DFT results

DFT-PBE gives CdPtInPb (F-43m, no. 216) a mean atomic volume of 23 Å³ per atom.
PET-OMat-S (machine-learned potential) gives MoGa4 (Immm, no. 71) (external pressure of 4 GPa) a mean atomic volume of 17 Å³ per atom.
DFT-PBE predicts that SnGeSb4Te8 (C2/m, no. 12) (biaxial ε_∥ = -0.8%, (100) plane) has a mean atomic volume of 31 Å³ per atom.
DFT (LDA) gives SnSiGe2 (R3m, no. 160) (biaxial ε_∥ = -0.8%, (0001) plane) a mean atomic volume of 24 Å³ per atom.
DFT (LDA) gives TiN (P63/mmc) a mean atomic volume of 9 Å³ per atom. In the lab, TiN (Fm-3m) shows a volume of 9.49 Å³/atom (diffraction).
PBE+U gives Eu3Ga2As4 (C2/c) a mean atomic volume of 27 Å³ per atom.
PET-OMat-S+D3(BJ) (machine-learned potential) gives MgSnO2 (P4mm, no. 99) (external pressure of 4 GPa) a mean atomic volume of 15 Å³ per atom.
DFT-PBEsol gives GeSiCSn (P3m1, no. 156) (external pressure of 4 GPa) a mean atomic volume of 18 Å³ per atom.